Calculated properties

## Mn2ThO6 [P-31m]
DFT (r2SCAN) results
net magnetic moment μ: 0.00 μB per atom

## Al1 Au1 Gd1 [Pnma, #62]
DFT (r2SCAN) results
remark: the magnetic order is undecided
maximum on-site magnetic moment: 7.13 μB
volume magnetization μ_0M: 1.35 T
modulus of the electron spin polarization P(E_F): 23 %
energy advantage of parallel spin alignment over the best alternative arrangement: 0.0 meV per magnetic atom

## Si2 Te5 Tl2 [C2/c, #15]
r2SCAN+rVV10 results
net magnetic moment μ: 0.00 μB per atom

## Fe2 I6 Ti1 [C2/m, #12]
r2SCAN+U+rVV10 results
ΔH_f: -0.63 eV atom⁻¹

## nickel cyanamide (NiCN2) [P6_3/mmc, #194]
r2SCAN+rVV10 results
mean atomic volume: 9.7 Å³/atom
experiment: volume 9.98 Å³/atom (293 K, diffraction)

## Ti2FeCu2 [I4/mmm]
DFT (PBEsol) results
computed band gap: 0.00 eV

## H6 O2 Si2 [P1, #1]
r2SCAN+D4 results
computed band gap: 6.27 eV

## Ag1 Ba2 O6 Ta1 [Fm-3m, #225]
hybrid DFT (HSE06) results
computed band gap: 1.69 eV

## Ga1 La1 Si1 [I4_1md, #109]
DFT (PBE) results
theoretical density: 5.81 g/cm³
decomposition energy (negative if stable): -39 meV/atom
E_coh: 4.53 eV atom⁻¹
density of states at the Fermi level: 0.30 per eV per atom

## rhombohedral silver bismuth diselenide [R-3m, #166]
DFT (r2SCAN) results
mean atomic volume: 24.9 Å³/atom
experiment: volume 24.77 Å³/atom (diffraction)

## B4 C1 P4 Si1 [R3m, #160]
DFT (PBE) results
theoretical density: 2.98 g/cm³
E_coh: 5.48 eV atom⁻¹
density of states at the Fermi level: 0.03 per eV per atom

## ordered TaSb0.25As0.75 [C2, #5], NM calculation
DFT (r2SCAN) results
theoretical density: 12.13 g/cm³
E_coh: 5.79 eV atom⁻¹
density of states at the Fermi level: 0.10 per eV per atom

## Al2 Fe1 Ru4 Ti1 [I4_1/amd, #141]
DFT (r2SCAN) results
maximum on-site magnetic moment: 2.89 μB
volume magnetization μ_0M: 0.00 T
modulus of the electron spin polarization P(E_F): 0.0 %
energy advantage of parallel spin alignment over the best alternative arrangement: -63 meV per magnetic atom

## Cl3 P1 Zn3 [Pm, #6]
r2SCAN+rVV10 results
net magnetic moment μ: 0.00 μB per atom

## S3 Si1 Tl2 [C2/m, #12]
r2SCANh results
computed E_g (direct): 2.83 eV
computed band gap with SOC: 2.64 eV
theoretical density: 5.42 g/cm³
decomposition energy (negative if stable): -6 meV/atom
experiment: S3 Si1 Tl2 (P-1): band gap 2.6 eV; S3 Si1 Tl2 (triclinic, P-1): density 5.57 g/cm³ (calculated from lattice parameters, X-ray)

## Ag1 O1 Rb1 [I4/mmm, #139]
r2SCAN+rVV10 results
theoretical density: 4.89 g/cm³
decomposition energy (negative if stable): -36 meV/atom
E_coh: 3.14 eV atom⁻¹

## B2 Be2 O5 [Ima2, #46]
hybrid DFT (HSE06) results
computed E_g (direct): 7.45 eV

## Cs2PtI4 [P4/mmm]
hybrid DFT (HSE06) results
computed E_g (direct): 2.53 eV

## Mg1 Mn1 S2 [Pbcn, #60], element: Mn
r2SCAN+U+V (U and V by linear response) results
maximum local magnetic moment (r2SCAN+U+V): 4.51 μB

## Gd2 N2 O3 U1 [R-3m, #166]
DFT (r2SCAN) results
mean atomic volume: 13.4 Å³/atom

## Ac1 Ga2 La1 O6 [R32, #155]
hybrid DFT (HSE06) results
computed E_g (direct): 5.26 eV

## LiCaNi3Ga [P63mc]
DFT (PBE) results
net magnetic moment μ: 0.00 μB per atom

## RbLiAl2Se4 [Cc]
HSEsol results
net magnetic moment μ: 0.00 μB per atom

## As1 Ca2 H1 [R-3m, #166]
DFT (PBE) results
ΔH_f: -0.79 eV atom⁻¹